Calculated properties

crystal	space group	case	experiment	theory	remark	result
monoclinic cobalt tantalum vanadium oxide (Co2Ta2VO8)	C2/c, #15	-	-	PBE+U	-	V/N 11.7 Å^3/atom
tetragonal titanium indium nitride (TiInN2)	P4/mmm, #123	-	-	RPBE	without LO-TO splitting	top zone-centre optical mode 496 cm-1
CdI2-type hafnium disulfide	-	-1% [1-100] uniaxial strain	unstrained HfS2 (P-3m1): electronic permittivity = 6.3 (in the basal plane, FTIR micro-reflectance), refractive index = 2.49	PBE+D3(BJ)	-	frequency of the lowest Γ-point optical mode (negative values denote imaginary frequencies) 150.2 cm-1; orientationally averaged electronic relative permittivity ε_r,∞ 9.181; n_avg (long-wavelength limit, mean over directions) 3.030
half-Heusler BiNiLu	-	-	-	DFT (PBE)	without LO-TO splitting	top zone-centre optical mode 169 cm-1